Computed values

SrPb2CdO6 (space group R3) by DFT (r2SCAN) -> calculated smallest direct gap 0.97 eV
ordered Sr0.5Ca0.5NiH3 (space group No. 38) by DFT (r2SCAN) -> calculated smallest direct gap 0.40 eV
In2Sb2Te5 (space group No. 164) by r²SCAN+rVV10 -> calculated smallest direct gap 0.37 eV
AsP7 (space group No. 6) by hybrid DFT (HSE06) -> calculated smallest direct gap 0.79 eV, density ρ 2.84 g cm⁻³
IrB (space group No. 216) by hybrid DFT (HSE06) -> calculated smallest direct gap 0.42 eV
TlAgI2 (space group No. 140) by r²SCAN+rVV10 -> calculated smallest direct gap 1.76 eV
AlRe3O12 (space group No. 146) by r²SCANh -> calculated smallest direct gap 5.35 eV, density ρ 4.62 g cm⁻³, formation energy with respect to competing phases 14 meV per atom
CuAu2NbTeSe3 (space group No. 8) by hybrid DFT (HSE06) -> calculated smallest direct gap 2.03 eV
La2CuSbS5 (space group No. 62) by hybrid DFT (HSE06) -> calculated smallest direct gap 1.17 eV; vs measured: La2CuSbS5 (Ima2): band gap 2.06 eV
Sr2FeCrAsO3 (space group No. 129) by hybrid DFT (HSE06) -> calculated smallest direct gap 1.30 eV
Bi12SiO20 (space group I23) by hybrid DFT (HSE06) -> calculated smallest direct gap 3.98 eV, density ρ 9.02 g cm⁻³, formation energy with respect to competing phases 0 meV per atom; vs measured: density 9.2 g/cm³ (sillenite)
MgAu2O4 (space group C2/c) by hybrid DFT (HSE06) -> calculated smallest direct gap 2.83 eV
ordered W0.25Mo0.75Se0.5S1.5 (space group No. 156) by HSE06+D3 -> calculated smallest direct gap 1.27 eV, calculated energy gap including spin-orbit interaction 1.02 eV, density ρ 6.62 g cm⁻³, formation energy with respect to competing phases 27 meV per atom
InAl2As3 (space group No. 36) by r²SCANh -> calculated smallest direct gap 2.26 eV, density ρ 4.47 g cm⁻³
pyrochlore Y2Hf2O7 (space group Fd-3m) by hybrid DFT (HSE06) -> calculated smallest direct gap 4.80 eV
Bi2Ti2O7 (space group No. 19) by r²SCANh -> calculated smallest direct gap 3.63 eV, calculated energy gap including spin-orbit interaction 3.38 eV, density ρ 7.33 g cm⁻³, formation energy with respect to competing phases 21 meV per atom; vs measured: Bi2Ti2O7 (Fd-3m): band gap 3.0 eV, band gap 2.9 eV (powder)